{"compound": "rocksalt CsF", "space_group": "Fm-3m, No. 225", "method": "DFT-HSE06", "isotropic shear modulus [GPa]": 10.0, "isotropic Young's modulus [GPa]": 26.1, "polycrystalline Poisson's ratio ν": 0.304, "elastic stiffness constant C11 [GPa]": 40.4, "elastic stiffness constant C12 [GPa]": 13.1, "elastic stiffness constant C13 [GPa]": 13.1, "observed": "shear modulus = 9.61 GPa (NaCl structure, polycrystal, 298 K, Voigt-Reuss-Hill average of single-crystal constants, from single-crystal elastic constants), Young's modulus = 25.41 GPa (NaCl structure, polycrystal, 298 K, Voigt-Reuss-Hill average of single-crystal constants, from single-crystal elastic constants), Poisson's ratio = 0.318 (Voigt-Reuss-Hill average of Haussühl's measured elastic constants), C11 = 50.8 GPa (300 K), C12 = 13.8 GPa (NaCl structure, single crystal, 298 K, adiabatic, ultrasonic)"}
{"compound": "AlTi3C2", "space_group": "P63/mmc, No. 194", "method": "rVV10", "isotropic shear modulus [GPa]": 126, "isotropic Young's modulus [GPa]": 297, "polycrystalline Poisson's ratio ν": 0.183, "elastic stiffness constant C11 [GPa]": 346, "elastic stiffness constant C12 [GPa]": 74.9, "elastic stiffness constant C13 [GPa]": 69.0, "observed": "shear modulus = 124 GPa (295 K, pulse-echo ultrasound), Young's modulus = 306 GPa, Poisson's ratio = 0.2"}
{"compound": "clinopyroxene CrLiGe2O6", "space_group": "P21/c, No. 14", "method": "vdW-DF3-opt2", "isotropic shear modulus [GPa]": 57.5, "isotropic Young's modulus [GPa]": 146, "polycrystalline Poisson's ratio ν": 0.272, "elastic stiffness constant C11 [GPa]": 191, "elastic stiffness constant C12 [GPa]": 84.3, "elastic stiffness constant C13 [GPa]": 71.6}
{"compound": "skutterudite CoSb3", "method": "vdW-DF2", "isotropic shear modulus [GPa]": 44.3, "isotropic Young's modulus [GPa]": 107, "polycrystalline Poisson's ratio ν": 0.204, "elastic stiffness constant C11 [GPa]": 132, "elastic stiffness constant C12 [GPa]": 24.3, "elastic stiffness constant C13 [GPa]": 24.3, "observed": "shear modulus = 60 GPa (skutterudite, 298 K, 99% dense), Young's modulus = 148 GPa (skutterudite, 298 K, 99% dense), Poisson's ratio = 0.2 (skutterudite, 298 K, 99% dense)"}
{"compound": "chalcopyrite ZnGeP2", "space_group": "I-42d, No. 122", "method": "DFT-HSE06", "isotropic shear modulus [GPa]": 53.6, "isotropic Young's modulus [GPa]": 132, "polycrystalline Poisson's ratio ν": 0.235, "elastic stiffness constant C11 [GPa]": 133, "elastic stiffness constant C12 [GPa]": 56.2, "elastic stiffness constant C13 [GPa]": 59.3}
{"compound": "cubic Cr2NiO4", "method": "r2SCAN+U", "isotropic shear modulus [GPa]": 64.8, "isotropic Young's modulus [GPa]": 175, "polycrystalline Poisson's ratio ν": 0.349}
{"compound": "crednerite (MnCuO2)", "method": "AM05", "isotropic shear modulus [GPa]": 40.3, "isotropic Young's modulus [GPa]": 108, "polycrystalline Poisson's ratio ν": 0.345, "elastic stiffness constant C11 [GPa]": 106, "elastic stiffness constant C12 [GPa]": 57.5, "elastic stiffness constant C13 [GPa]": 83.2}
{"compound": "A15 V3Si", "space_group": "Pm-3n, No. 223", "method": "r2SCAN+D4", "isotropic shear modulus [GPa]": 88.3, "isotropic Young's modulus [GPa]": 232, "polycrystalline Poisson's ratio ν": 0.315, "elastic stiffness constant C11 [GPa]": 343, "elastic stiffness constant C12 [GPa]": 143, "elastic stiffness constant C13 [GPa]": 143, "observed": "Young's modulus = 213 GPa (ultrasonic), Poisson's ratio = 0.298, C11 = 233.6 GPa (single crystal, 77 K, ultrasonic), C12 = 120.9 GPa (A15, single crystal, 298 K)"}
{"compound": "EuTiO3", "space_group": "Pm-3m", "method": "revPBE", "isotropic shear modulus [GPa]": 95.6, "isotropic Young's modulus [GPa]": 240, "polycrystalline Poisson's ratio ν": 0.258, "elastic stiffness constant C11 [GPa]": 303, "elastic stiffness constant C12 [GPa]": 97.0, "elastic stiffness constant C13 [GPa]": 97.0, "observed": "Young's modulus = 280 GPa (from the resonant ultrasound elastic moduli of Li et al.), C11 = 307.2 GPa (cubic perovskite, single crystal, 288 K, resonant ultrasound spectroscopy), C12 = 107.1 GPa (at 288 K, by resonant ultrasound spectroscopy, on a single crystal)"}
{"compound": "cattierite (CoS2)", "method": "PBE0", "isotropic shear modulus [GPa]": 77.5, "isotropic Young's modulus [GPa]": 178, "polycrystalline Poisson's ratio ν": 0.150, "elastic stiffness constant C11 [GPa]": 275, "elastic stiffness constant C12 [GPa]": 34.9, "elastic stiffness constant C13 [GPa]": 37.7}
{"compound": "ZrB12", "space_group": "Fm-3m, No. 225", "method": "rVV10", "isotropic shear modulus [GPa]": 206, "isotropic Young's modulus [GPa]": 476, "polycrystalline Poisson's ratio ν": 0.156, "elastic stiffness constant C11 [GPa]": 432, "elastic stiffness constant C12 [GPa]": 130, "elastic stiffness constant C13 [GPa]": 130, "observed": "C11 = 443 GPa (low-temperature measurement), C12 = 129 GPa (low-temperature measurement)"}
{"compound": "Cu2CeSi2", "space_group": "I4/mmm, No. 139", "method": "PBE+D3", "isotropic shear modulus [GPa]": 82.7, "isotropic Young's modulus [GPa]": 204, "polycrystalline Poisson's ratio ν": 0.235, "elastic stiffness constant C11 [GPa]": 230, "elastic stiffness constant C12 [GPa]": 58.2, "elastic stiffness constant C13 [GPa]": 92.3}
{"compound": "cyanospinel K2HgC4N4", "method": "BLYP", "isotropic shear modulus [GPa]": 3.56, "isotropic Young's modulus [GPa]": 9.83, "polycrystalline Poisson's ratio ν": 0.379, "elastic stiffness constant C11 [GPa]": 19.3, "elastic stiffness constant C12 [GPa]": 10.7, "elastic stiffness constant C13 [GPa]": 10.7}
{"compound": "rock-salt CaSe", "space_group": "Fm-3m", "method": "BEEF-vdW", "isotropic shear modulus [GPa]": 31.6, "isotropic Young's modulus [GPa]": 76.9, "polycrystalline Poisson's ratio ν": 0.216, "elastic stiffness constant C11 [GPa]": 97.5, "elastic stiffness constant C12 [GPa]": 19.1, "elastic stiffness constant C13 [GPa]": 19.1}
{"compound": "Mo2BC", "space_group": "Cmcm, No. 63", "method": "r2SCAN+D3", "isotropic shear modulus [GPa]": 202, "isotropic Young's modulus [GPa]": 507, "polycrystalline Poisson's ratio ν": 0.253, "elastic stiffness constant C11 [GPa]": 573, "elastic stiffness constant C12 [GPa]": 216, "elastic stiffness constant C13 [GPa]": 227, "observed": "Young's modulus = 460 GPa (orthorhombic)"}
{"compound": "MAX-phase Ti2GeC", "method": "DFT-r2SCAN", "isotropic shear modulus [GPa]": 114, "isotropic Young's modulus [GPa]": 279, "polycrystalline Poisson's ratio ν": 0.221, "elastic stiffness constant C11 [GPa]": 305, "elastic stiffness constant C12 [GPa]": 82.6, "elastic stiffness constant C13 [GPa]": 102}